Simulation summary

ordered InSe0.5S0.5, free-standing 2D crystal | r2SCAN+rVV10 (remark: doubtful) | IP: 6.4 eV
SrMg2AsP (space group Cmme), 2/2 superlattice | PBEsol (remark: doubtful: the gap is so narrow that the bands may be inverted) | hole effective mass (harmonic mean over directions): 0.441 m₀
AlInGa2As4 (space group Pc), 2 + 2 superlattice | LDA | computed E_gap: 0.2 eV
Hf2Sc2IrNi2Zn (space group R-3m), 2/2 superlattice | r2SCAN | theoretical density: 10.19 g/cm^3 | mean nearest-neighbour (NN) spacing: 2.684 Å | unit cell dimension a: 4.549 Å | length of lattice vector c: 22.42 Å | average distance from Sc to its 14 nearest neighbors: 3.003 Å | average distance from Hf to its 14 nearest neighbors: 2.960 Å
Ti6SnGeN2 (space group Amm2), 1/1 superlattice | HSE06 | average volume per atom: 14 A^3/atom
FeCo2Pt2Pd3 intermetallic (space group P4/nmm), 2/2 superlattice | SOGGA | net magnetic moment μ: 1.0 μB per atom
TaMoCoRh (space group Pmmm) | HSE06 | average volume per atom: 14 A^3/atom
Ta5V5Cu2 intermetallic (space group Pmmm), 1/1 superlattice | HSE06 | average volume per atom: 15 A^3/atom
TbYCuInC (space group Pmmm), 3/3 superlattice | HSE12s | net magnetic moment μ: 1.2 μB per atom
HfTiInAl (space group P4mm) | r2SCAN+SOC | average volume per atom: 19 A^3/atom
orthorhombic PdSn | r2SCAN | average volume per atom: 19 A^3/atom [experimental value: volume = 18.74 Å³/atom (diffraction)]
Cd2Ti4SiC (space group P2/m), 1/1 superlattice | r2SCAN | DOS near E_F (about ±0.4 eV): 0.579 states/eV per atom